Simulation summary

Crystal; Symmetry; System; Theory; Result; measured
NaC12; P6/mmm; -; r2SCAN; density of states within about 0.4 eV of the Fermi energy 0.127 states/eV per atom; -
Bi1 Cu3 S3; R-3; -1.6% (0001) biaxial strain; PET-OMAD-S+D3(BJ) (machine-learned potential); volume per atom 16.8 Å3/atom; unstrained Bi1 Cu3 S3 (P212121): volume 19.26 Å³/atom (diffraction)
Se1 Te1 Ti1; -; sheet; PET-OMat-S (machine-learned potential); min. optical phonon freq. at Γ (imag. as negative) 60.12 1/cm; -
Mo1 S6 W2; -; sheet, uniaxially strained in-plane by +2.4%, normal to a shortest lattice vector; HSE06@PBE; theoretical VBM–CBM gap 2.32 eV; -
Fe7 Mn1 N2; P4/mmm; -; PBE; magnetization M 2.05 μB/atom; -
In1 O8 Sc3 Zn2; Cm; -; PBE; "unit cell dimension a 17.87 Å; unit cell dimension b 3.410 Å; c lattice constant 5.945 Å; crystal density 4.687 g/cm³; average nearest-neighbor distance 2.045 Å; conventional-cell β 96.14 °"; -
Pd1 Pt4; C2/m; +0.5% (001) biaxial strain; PBEsol; "unit cell dimension a 9.217 Å; unit cell dimension b 2.777 Å; c lattice constant 6.752 Å; crystal density 19.67 g/cm³; average nearest-neighbor distance 2.745 Å; shortest Pt nearest-neighbour distance 2.730 Å"; -
Mn2ZrSnO6; R3; -; MACE-MPA-0 (machine-learned potential); volume per atom 12.8 Å3/atom; -